Crystal; Space group; System; experimental value; Method; Remark; Result
Hf3Ti2Ga3; P63/mcm; +1.6% biaxial strain in the (0001) plane; -; DFT-r2SCAN; -; net magnetization 0.2 Bohr magnetons per atom
SrCa3Zn2N4; Amm2; -0.75% biaxial strain in the (001) plane; -; DFT-r2SCAN; -; me* 1.25 m₀
Hf3ZrO8; I-42m; +1% biaxial strain in the (001) plane; -; DFT-PBE; -; "lattice parameter a 5.139 Å; unit-cell parameter c 10.44 Å; D_calc 9.090 g/cm^3; average nearest-neighbor distance ⟨dNN⟩ 2.074 Å; shortest bond length from O to its first coordination sphere 2.069 Å; longest center-to-vertex distance in the O coordination polyhedron 2.091 Å"
CaCoNiAs2; I-4m2, No. 119; under biaxial strain of +2% in the (110) plane, other dimensions fixed; -; DFT-PBEsol; -; "density of states within about 0.2 eV of the Fermi energy 0.799 states/eV per atom; electron spin polarization in an energy window around EF -29.85 %; largest local spin magnetic moment μ_spin 0.644 μB; elastic strain energy 7.108 meV atom⁻¹; average in-plane normal stress (+ tensile, − compressive) 3.503 GPa"
Rb2PbClF6; Fm-3m, No. 225; -; -; DFT-r2SCAN; -; density of states within about 0.2 eV of the Fermi energy 0.888 states/eV per atom
willemite-II Si3N4; I-43d; +2.25% shear strain between [001] and [110]; unstrained Si3N4 (c (cubic), Fd-3m): band gap 4.8 eV; DFT-PBE; -; computed minimum direct band gap 4.048 eV
CdHg2Te3; C2, No. 5; -; -; DFT-r2SCAN; -; lowest zone-centre optic mode frequency (negative when imaginary) 21.46 cm-1
Mo3S5Te; -; 2D sheet, under an in-plane biaxial strain of +0.5%; -; HSE06@PBE; doubtful; conduction band minimum below the vacuum level 3.2 eV
CSi7; Amm2, No. 38; -; -; GFN1-xTB (tight binding); -; density of states within about 0.2 eV of the Fermi energy 0.129 states/eV per atom
Ba2SrTi3O9; Cmmm; at 20 GPa; -; MACE-MPA-0 (machine-learned potential); -; V/N 12 Å³ per atom
ordered In0.5Ga0.5Se; -; 2D sheet; -; BLYP; -; conduction band minimum below the vacuum level 4.6 eV
MnFe3Ni4; P2/m; -; -; LDA (VWN); -; net magnetization 1.4 Bohr magnetons per atom
BaPdF4; I4/mcm, No. 140; (110) biaxial strain, ε = -2.25%; -; DFT-PBE; -; computed minimum direct band gap 1.280 eV
PbGe4Se3Te2; R3m, No. 160; under biaxial strain of +2.4% in the (0001) plane, other dimensions fixed; -; SevenNet-0 (machine-learned potential); -; "elastic strain energy 9.507 meV atom⁻¹; average in-plane normal stress (+ tensile, − compressive) 2.199 GPa"
Cd3STe2; Cm; +2.4% biaxial strain in the (001) plane, other dimensions held; -; PET-OMAD-S (machine-learned potential); -; "elastic strain energy 10.57 meV atom⁻¹; average in-plane normal stress (+ tensile, − compressive) 2.178 GPa"
CdSiN2; P-6m2, No. 187; -; -; PBEsol+D3(BJ); -; V/N 14 Å³ per atom
ordered AlP0.5Sb0.5; R3m, No. 160; (0001) biaxial strain, ε = +2%; -; DFT-PBEsol; without LO-TO splitting; highest-frequency Γ mode without LO–TO splitting 408 cm-1
BaSrTiSnO6; F-43m; -1.5% biaxial strain in the (001) plane; -; HSE06+D3(BJ)-ATM; -; computed E_gap 5.0 eV
WNbS2Te2; P3m1, No. 156; -; -; PBE+D3(BJ); -; V/N 21 Å³ per atom
K2BaMgP2O8; P-3m1; -; -; DFT-PBEsol; -; me* 0.45 m₀
PbS (lead sulfide); Fm-3m, No. 225; in the PbSe lattice; -; DFT-PBEsol; -; "average nearest-neighbor distance ⟨dNN⟩ 3.052 Å; mean distance d_avg of the 6 nearest atoms from the S site 3.052 Å"
Ta2CrV2N5; P3m1; -0.5% uniaxial strain along [0001]; -; CHGNet 0.3.0 (machine-learned potential); -; V/N 10 Å³ per atom
wurtzite AlN; P63mc; +3% uniaxial strain along [11-20]; unstrained AlN (P63mc): volume 10.43 Å³/atom (diffraction); DFT-PBEsol; -; V/N 11 Å³ per atom
GeZrSi2O8; I-4m2, No. 119; -; -; DFT-PBE; -; E_f -2.4 eV/atom
CuMnSb; I-4m2, No. 119; under biaxial strain of +2% in the (001) plane, other dimensions fixed; unstrained CuMnSb (cubic, F-43m): ordered moment 3.9 μB (for Mn, 4.2 K); DFT-PBE; -; "density of states within about 0.4 eV of the Fermi energy 0.366 states/eV per atom; largest local spin magnetic moment μ_spin 3.998 μB; elastic strain energy 7.044 meV atom⁻¹; average in-plane normal stress (+ tensile, − compressive) 3.062 GPa"
Pd3PtGe2Si2; Pm, No. 6; uniaxial strain ε = +0.5% along [100]; -; DFT-PBE; -; V/N 16 Å³ per atom
YNbO4 (yttrium niobate); P-4m2, No. 115; -; YNbO4 (C2/c): volume 12.22 Å³/atom (diffraction); MACE-MPA-0 (machine-learned potential); -; V/N 12 Å³ per atom
Ti5SiN8; F-43m, No. 216; (001) biaxial strain, ε = -2%; -; PET-MAD-S 1.6 (machine-learned potential); -; V/N 10 Å³ per atom
ordered MgTe0.5S0.5; P-4m2, No. 115; -; -; DFT-PBE; -; E_f -1.1 eV/atom
NbTaTi2Si4; Pmm2, No. 25; -; -; DFT-PBEsol; -; "D_calc 6.744 g/cm^3; average nearest-neighbor distance ⟨dNN⟩ 2.585 Å; lattice parameter a 3.524 Å; unit-cell parameter b 7.537 Å; unit-cell parameter c 4.467 Å; mean distance d_avg of the 12 nearest atoms from the Nb site 2.787 Å"
Y2GaN3; I4/mmm, No. 139; -; -; DFT-PBEsol; -; me* 0.24 m₀
BeSc2P2S; P-6m2, No. 187; -; -; DFT-r2SCAN; -; V/N 21 Å³ per atom